Computed values

[r²SCAN] intermetallic CaCu2Sn2 in C2/m, under uniaxial strain of -0.5% in the [001] direction: lowest zone-centre optic mode frequency (negative when imaginary) = 95.67 cm⁻¹
[rVV10] TiPt2S2Se4 in P3m1, at 1 GPa (remark: without LO-TO splitting): ω_max(Γ) = 306 cm⁻¹
[r²SCAN] Zn2Si (zinc silicide) in Fm-3m, +2% equibiaxial strain in (001), other strain components zero: ⟨d_NN⟩ = 2.562 Å, minimum first-shell distance around Zn = 2.562 Å, distance from zinc to the furthest atom in its first coordination sphere = 2.562 Å
[HSE06+D3] Li2HfI6 in R-3 (remark: without LO-TO splitting): ω_max(Γ) = 238 cm⁻¹
[SevenNet-0 (machine-learned potential)] MAX-phase V2GaC, (0001) biaxial strain, ε = +3%: mean atomic volume = 12 Å³/atom
[PBEsol] Sr2CaSnTeSe3 in Pm: mean atomic volume = 29 Å³/atom
[r²SCAN] FeAuF6 (iron gold fluoride) in R-3: heat of formation = -1.8 eV per atom
[HSE06] LiHfPtGa in F-43m: B_0 = 150 GPa
[mBEEF] HfTiOS in P6_3mc: density of electronic states g(E) within roughly 0.2 eV on either side of the Fermi level = 0.437 states/eV per atom
[DD-r²SCANH] Ga3P2Sb in Imm2: theoretical electronic band gap = 1.4 eV; vs lab value: Ga3P2Sb (alloy, F-43m): band gap 1.65 eV (film)
[r²SCAN] Ir4Cu5Pd in P2/m: mean atomic volume = 13 Å³/atom
[r²SCAN] CdHg4Se4Te in I-4m2: mean atomic volume = 31 Å³/atom